Computed values

[PBEsol] rhombohedral barium titanate: volume per atom = 12.7 Å³ per atom; vs experiment: volume 12.83 Å³/atom (diffraction)
[PBEsol] Ba4PBiO (I4mm), +0.75% shear strain between [100] and [001]: lowest zone-center optical phonon frequency (negative if imaginary) = 25.24 1/cm
[WC] Sr2Y2AgAuSe2Te4 (Amm2) (remark: doubtful: it includes the strain energy of another functional's geometry): alloy formation enthalpy from the Cmcm parent compounds SrYAuSeTe2 and SrYAgSeTe2 = -0.362 meV atom⁻¹
[AM05] Na2TlPO4 (I-42m): formation enthalpy = -1.99 eV/atom
[DD-RSH-CAM+SOC] LaCuOSe (lanthanum copper oxyselenide) (P4/nmm), keeping the LaCuOTe lattice: theoretical bandgap = 2.62 eV; vs experiment: unstrained LaCuOSe (ZrCuSiAs type, P4/nmm): band gap 2.8 eV
[rev-vdW-DF2] TaSe2 (tantalum diselenide) (R-3m), +1.12% shear, axes [1-100] and [11-20] (remark: without LO-TO splitting): highest Γ-point phonon frequency = 261 1/cm
[r2SCAN] AgCu2Ga (P-6m2): theoretical bandgap = 0.00 eV
[PET-OMat-S (machine-learned potential)] Hg2ZnSeTe2 (Imm2), under 1.5 GPa (remark: without LO-TO splitting): highest Γ-point phonon frequency = 177 1/cm
[PBEsol] K2Se2P2TeS (P1) (remark: doubtful): average electron effective mass = 0.96 m0
[r2SCAN] ScBiO3 (Cc), biaxially strained by +1.5% in the (001) plane: elastic strain energy = 3.109 meV atom⁻¹, average in-plane normal stress (+ tensile, − compressive) = 2.370 GPa
[HISS] RuPtCuAl3 (I4/mmm): volume per atom = 13.2 Å³ per atom
[PBEsol] Ca2SnPtO6 (C2/m): vL (polycrystal) = 5.995 km s⁻¹, transverse elastic wave velocity in the polycrystal = 3.239 km s⁻¹, Debye temperature (elastic) = 473.1 K
[LDA (VWN)] MgLaRu2Ge2 (P4mm): average DOS within approximately ±0.2 eV of the Fermi level = 0.435 states/eV per atom
[PET-OMAD-S (machine-learned potential)] V4Nb (R-3m), under 12 GPa (remark: without LO-TO splitting): highest Γ-point phonon frequency = 261 1/cm
[LDA] YSbS3 (P21/m) (remark: doubtful: it includes the strain energy of another functional's geometry): formation enthalpy = -1.28 eV/atom
[HSE06+BSE] BaMoO4 (barium molybdate) (P21/m): binding energy Eb of the lowest-energy direct exciton = 2.432 eV, E_opt (first bright exciton) = 4.167 eV, BSE refractive index at 589 nm = 1.916